Simulation summary

Calculations on cadmium chloride (CdCl2) (R-3m) with HSE06+D3 yield a calculated electronic band gap of 4.92 eV. Measurements on it find a band gap of 6.4 eV (single crystal, near-normal-incidence reflectance).